First-principles data

r2SCAN+rVV10 run on CrSe2 (P6_3/mmc) finished: effective mass of holes in the a–b plane = 1.6 m_e, c-axis hole mass mh,c = 0.69 m_e
r²SCAN run on BaCaZnF6 (Imma) finished: c-axis hole mass mh,c = 1.1 m_e, mh* along b = 2.1 m_e
r²SCAN run on K2CdZrO4 (P2/m) finished: mh* along b = 0.64 m_e, hole effective mass at 9° from the a axis = 1.5 m_e, hole effective mass at 9° from the c* axis = 6.2 m_e
r2SCAN+rVV10 run on 2H-WS2 (P63/mmc) finished: effective mass of holes in the a–b plane = 0.71 m_e, c-axis hole mass mh,c = 0.68 m_e [expt.: WS2 (single layer, P63/mmc): hole mass = 0.39 m_e (monolayer, film, 300 K, parabolic fit of ARPES bands); WS2 (single-layer 2H, P63/mmc): hole mass = 0.45 m_e (monolayer, doped, 85 K, ARPES)]
r²SCAN run on GaAlS3 (Pnma) finished: hole effective mass along the a axis = 1.6 m_e, c-axis hole mass mh,c = 1.8 m_e, mh* along b = 3.6 m_e
r2SCAN+rVV10 run on Rb2CuI2Cl2 (Cmce) finished: mh* along b = 3.3 m_e, c-axis hole mass mh,c = 3.4 m_e, hole effective mass along the a axis = 7.4 m_e
r2SCAN+rVV10 run on Sr2ZnO2IBr (I4mm) finished: effective mass of holes in the a–b plane = 0.50 m_e
r2SCAN+U run on Li5CoCl8 (Cmmm) finished: mh* along b = 2.8 m_e, c-axis hole mass mh,c = 4.2 m_e, hole effective mass along the a axis = 4.4 m_e
r²SCAN run on CsSO3Cl (P2_1/c) finished: hole effective mass at 5° from the a axis = 35 m_e, mh* along b = 40 m_e
r2SCAN+rVV10 run on CsKAu2Se2 (Amm2) finished: hole effective mass along the a axis = 0.59 m_e, mh* along b = 0.91 m_e, c-axis hole mass mh,c = 2.6 m_e
r²SCAN run on Mn(BH4)2 (P-4n2) finished: effective mass of holes in the a–b plane = 6.4 m_e, c-axis hole mass mh,c = 27 m_e
r2SCAN+rVV10 run on K3Pr2SmSe6 (C2/m) finished: mh* along b = 0.55 m_e, hole effective mass along the a axis = 0.55 m_e, hole effective mass perpendicular to the ab plane = 2.6 m_e
r2SCAN+rVV10 run on C18H12Br2F4N2 (P-1) finished: effective mass of holes in a direction inclined at 4° to [1−10] = 1.2 m_e, effective mass of holes in a direction inclined at 18° to [111] = 8.2 m_e, hole effective mass at 19° from the c* axis = 9.9 m_e
r²SCAN run on SrPdUO6 (P-31c) finished: effective mass of holes in the a–b plane = 2.1 m_e, c-axis hole mass mh,c = 2.1 m_e
r2SCAN+rVV10 run on KAuPSe2S (C2/m) finished: mh* along b = 0.42 m_e, hole effective mass at 10° from the c* axis = 1.5 m_e, hole effective mass at 10° from the a axis = 1.8 m_e
r2SCAN+U run on alluaudite-type AgMn3(H2AsO4)(AsO4)2 finished: c-axis hole mass mh,c = 1.7 m_e, hole effective mass perpendicular to the bc plane = 19 m_e, mh* along b = 24 m_e
r²SCAN run on Cs2AgZn2F7 (I4/mmm) finished: effective mass of holes in the a–b plane = 20 m_e
r2SCAN+rVV10 run on C13H15ClN4O3 (P1) finished: hole effective mass at 4° from the a axis = 18 m_e, hole effective mass at 5° from the c* axis = 50 m_e
r²SCAN run on BaPdV2O8 (P-3) finished: effective mass of holes in the a–b plane = 5.1 m_e, c-axis hole mass mh,c = 1.8 m_e
r2SCAN+rVV10 run on Cs4La3SmSe8 (R-3m) finished: effective mass of holes in the a–b plane = 0.79 m_e, c-axis hole mass mh,c = 3.5 m_e
r2SCAN+rVV10 run on C20H10F2N2O2 (P-1) finished: effective mass of holes in a direction inclined at 12° to [101] = 1.9 m_e, effective mass of holes in a direction inclined at 11° to [110] = 12 m_e
r²SCAN run on ZnTiF6 (R-3) finished: effective mass of holes in the a–b plane = 2.9 m_e, c-axis hole mass mh,c = 3.6 m_e
r²SCAN run on Tb(IO3)3 (P2_1/c) finished: m* of holes at 16° from the c-axis = 3.1 m_e, mh* along b = 8.2 m_e, hole effective mass at 16 degrees from the direction perpendicular to the bc plane = 8.5 m_e
r²SCAN run on Ba2As2O5 (P2_1/c) finished: mh* along b = 2.9 m_e, hole effective mass at 3° from the c* axis = 4.2 m_e, hole effective mass at 3° from the a axis = 33 m_e